DFT results

At the HSE level, a neutral Ti vacancy in CaIn2TiO6 (R3) (40-atom cell, from the pure elements) (remark: doubtful: it includes the strain energy of another functional's geometry) shows a formation energy of 16.87 eV. According to HSE, tetragonal Zr2NbPd(110) surface (P4/mmm, #123) (t_film = 9.5 Å) has a calculated band gap of 0.00 eV. According to HSE, tetragonal Au3Cu2(110) surface (I4/mmm, #139) (t_film = 8.0 Å) has a density of states within about 0.2 eV of the Fermi level of 0.246 states/eV per atom. At the GGA-PBEsol level, Pt at the Ga position (Pt_Ga) in wurtzite GaAs (2.78% Pt-doped) (remark: doubtful) shows a net spin moment of the cell of 0.242 μB and a largest spin moment on one atom of 0.046 μB. According to r²SCAN, tetragonal Ta3IrRh2(101) surface (P4/mmm, #123) (t_film = 5.5 Å) has a work function of 4.12 eV. At the GGA-PBEsol level, trigonal GaBP2(11-20) surface (P3m1, #156) (t_film = 3.5 Å) shows an electron affinity of 4.19 eV. At the HISS level, tetragonal MoCuAl4(101) surface (P4/mmm, #123) (t_film = 16.9 Å) (remark: doubtful: it includes the strain energy of another functional's geometry) shows a surface energy of 1.42 J/m². At the HSE06+D3(BJ) level, P substituting for Te in TaMo3Se7Te (P3m1) (1 in 4) (remark: doubtful: the cells may differ in a second way, such as a distortion that only some of them made, so their differences needn't come from the stated change) shows a substitution energy of 0.73 eV. At the r²SCAN level, the (010) surface of Ga3Al2P4Sb (Cm) (3.9 Å film) shows a surface energy of 0.65 J/m². At the r2SCAN+rVV10 level, the (100) surface of Mg4NiO5 (C2/m) (17.1 Å film) shows a net magnetic moment of 0.20 μB per atom. At the rSCAN level, MnFe (R-3m) shows a density of states within about 0.4 eV of the Fermi level of 1.396 states/eV per atom, a spin polarisation near the Fermi level of -0.16 % and a largest spin moment on one atom of 2.546 μB. Experiment gives Mn3Ge (I4/mmm) an ordered moment of 3.3 μB (D0_22, for Mn, 298 K, composition Mn3.4Ge, site I, alternative solution). According to GGA-PBEsol, tetragonal Mn3Ge (I4/mmm, #139) has a density of states within about 0.4 eV of the Fermi level of 0.709 states/eV per atom, a spin polarisation near the Fermi level of -37.06 % and a largest spin moment on one atom of 2.637 μB. According to LDA, a neutral Zn vacancy (V_Zn) (site 1 of 7) in triclinic CdZn7SeTe7 (P1, #1) (32-site supercell) has a calculated widest gap near the Fermi level of 0.844 eV and a calculated gap between filled and empty levels of 0.000 eV. At the GGA-PBEsol level, hexagonal UPtSn(10-10) surface (P-62m, #189) (t_film = 6.3 Å) shows a calculated band gap of 0.00 eV. At the r²SCAN level, a neutral Ti vacancy (V_Ti) (site 7 of 9) in orthorhombic Ti13Si3 (Pmm2, #25) (32-atom simulation cell, Si-rich chemical potentials) shows a formation energy of 1.20 eV. According to r²SCAN, PbTe2 (I4/mcm) has a volume of 33.8 Å³ per atom. According to LDA, the (10-11) surface of hexagonal ZrO (P-62m) (7.8 Å film) has a work function of 3.55 eV. According to DD-r2SCANH, neutral antisite Cd on the Zn sublattice (Cd_Zn) in orthorhombic Mg3CdZn2O6 (C222, #21) (24-site supercell) has a calculated widest gap near the Fermi level of 4.300 eV and a calculated gap between filled and empty levels of 4.300 eV. At the r²SCAN level, a neutral Se vacancy (V_Se) (site 2 of 2) in monoclinic Cu5AsSe6 (C2/m, #12) (36-atom supercell, elemental reference states) shows a formation energy of 0.87 eV. At the AM05 level, S substituting for N (next to 6 Ta) in Ta2Nb4C3N3 (P-3m1) (1 in 12) shows a density of states within about 0.4 eV of the Fermi level of 0.330 states/eV per atom. According to r2SCAN+rVV10, a 2D slab of monoclinic InGa2Te3 (Cm, #8) (layer count 2) has an ionization potential of 5.16 eV. According to r²SCAN, Ge at the Bi position (Ge_Bi) (site 2 of 2) in triclinic Y3BiO7 (P-1, #2) (1 out of 4) has a net spin moment of the cell of 1 μB and a largest spin moment on one atom of 0.227 μB. According to r2SCAN-L, a neutral Y vacancy (V_Y) in rhombohedral Mg5Y (R32, #155) (24-atom simulation cell, Mg-rich chemical potentials) has a formation energy of 0.86 eV. In experiments on undoped YNbO4 (C2/c), the band gap is 4.1 eV (powder, absorption edge and luminescence excitation). At the HSE level, K substituting for Y in fergusonite YNbO4 (C2/c) (1 in 4) shows a calculated widest gap near the Fermi level of 2.705 eV, a calculated gap between filled and empty levels of 0.214 eV, a net spin moment of the cell of 2 μB and a largest spin moment on one atom of 0.468 μB. According to HSE03, rhombohedral Y3N2(11-20) surface (R-3m, #166) (t_film = 5.2 Å) has a density of states within about 0.2 eV of the Fermi level of 0.654 states/eV per atom. At the HISS level, tetragonal La5In3(101) surface (I4/mcm, #140) (t_film = 5.5 Å) shows a work function of 2.93 eV. At the r²SCAN level, hexagonal SrCuGe(11-20) surface (P63/mmc, #194) (t_film = 8.3 Å) shows a surface energy of 1.01 J/m². According to PBEsol+DMFT, orthorhombic RuIrO4(010) surface (Cmmm, #65) (t_film = 6.3 Å) has a largest lasting moment of a d shell in the paramagnet of 0.356 μB, a largest instantaneous moment of a d shell of 1.478 μB and a mass enhancement of the quasiparticles of 1.288. According to HISS, monoclinic NaLiZnSe2(110) surface (C2/m, #12) (t_film = 7.6 Å) has a calculated band gap of 3.54 eV. At the PET-OMat-S (machine-learned potential) level, tetragonal CaLa2Cu3 (P4/mmm, #123) shows an elastic constant C44 of 20.61 GPa, a Poisson's ratio (Hill average) of 0.315, a longitudinal speed of sound in a polycrystal of 3.429 km/s, a transverse speed of sound in a polycrystal of 1.782 km/s and an elastic Debye temperature of 206.4 K. According to HSE, monoclinic Mg2V3O8(100) surface (C2/m, #12) (t_film = 4.9 Å) has a calculated band gap of 2.42 eV. At the PBEsol+D3(BJ) level, a neutral As vacancy (site 3 of 3) in Al4PAs3 (Pm) (32-atom cell) shows a net spin moment of the cell of 1 μB and a largest spin moment on one atom of 0.191 μB.